Computed values

Compound, Space group, Case, measured, Method, Remark, Calculated band gap [eV]
ordered KI0.25Cl0.25Br0.5, I-4, +1.5% isotropic strain within the (001) plane, -, evGW0@r2SCAN, -, 7.16
InN, F-43m, -, "band gap = 0.61 eV (zincblende, direct)", TASK, -, 0.24
TiRhAs, F-43m, -, -, HSE06, -, 1.65
CuNbO3, R-3, -, CuNbO3 (C2/m): band gap = 2.0 eV (approximate value), HSE06, -, 2.74
KCaSb, P4/nmm, -, -, r2SCAN0, -, 3.07
ordered HfS0.5SeTe0.5, P3m1, "ε_[11-20] = +1.5%, uniaxial", -, LDA, -, 0.00
Y2GeSe, R-3m, -, -, HISS, -, 0.00
LaNb2Ir2, Fmmm, -, -, SCAN, -, 0.00
scandium niobate, C2/m, -, "ScNbO4 (monoclinic wolframite-type, P2/c): band gap = 4.8 eV (powder, UV-vis diffuse reflectance)", BLYP, -, 3.10
ordered Cd0.5Zn0.5S0.5Se0.5, P63mc, constrained to the MgZnSSe lattice, "Cd0.5Zn0.5S0.5Se0.5 (wurtzite, P63mc): band gap = 2.45 eV (film, 300 K, optical transmission)", M05-2X, -, 4.80
LuWO4, P2/c, P = 10 GPa, -, HSEsol, "doubtful: the run may have ended in a false, metastable or unconverged electronic or spin state", 0.00
TaRh2In, Fm-3m, -, -, r2SCAN, -, 0.00
ordered Mg0.75Zn0.25Se0.75Te0.25, Pm, -, -, WC, -, 1.81
yttrium nitride, P63/mmc, -, YN (Fm-3m): band gap = 1.5 eV, TASK, -, 1.71
nitrogen dioxide, Im-3, P = 2 GPa, -, DD-RSH-CAM, -, 7.49
ordered In0.6Ga0.4P0.4Sb0.6, C2, "+1.6% (010) biaxial strain, out-of-plane dimension fixed", -, HSE06, -, 0.62
Pt2Cu, I4/mmm, -, -, HSE06, -, 0.00
TiCuAl, Immm, -, -, vdW-DF-cx, -, 0.00
MoS2, R-3m, -, -, PBEsol+DMFT, -, 0.00
FeSi-type PtAl, -, sheared by +1.5% between the [110] and [001] axes, "unstrained PtAl (cubic chiral B20 (FeSi type), P213): band gap = 0 eV (metallic, no gap)", LDA (VWN), -, 0.00
alpha-mercury sulfide, -, +1% isotropic strain within the (0001) plane, "unstrained HgS (cinnabar (alpha), P3121): band gap = 2.1 eV (direct)", HSE06+D3(BJ), -, 2.17
Sc3CoIn2, P4/mmm, -1.2% isotropic strain within the (110) plane, -, PBEsol+DMFT, -, 0.00
CdGaAsS, R3m, "+2% (0001) biaxial strain, out-of-plane dimension fixed", -, GW (G₀W₀@HSE06), -, 1.53
LaNiCuGa, R3m, -1.5% uniaxial strain along [1-100], -, HSE06, -, 0.00
KInC2O6, R-3, +1.6% biaxial strain in the (0001) plane, -, GW (G₀W₀@HSE06), -, 7.02
MgCd3Te3S, Cm, -, -, PBEsol, -, 1.00
Ca2Pd3As, R-3m, -, -, r2SCAN, -, 0.00
TaPd3, I4/mmm, constrained to the TaNi3 lattice, -, HSE06, -, 0.00
TiIrRhCu, F-43m, -, -, r2SCAN+SOC, -, 0.00
Hg5MnSe2Te4, P3m1, -, -, r2SCAN, not the ground state, 0.00
ScHfAl, P4/nmm, -, -, r2SCAN+rVV10, -, 0.00
V3Mo2, R-3m, P = 12 GPa, -, SCAN, -, 0.00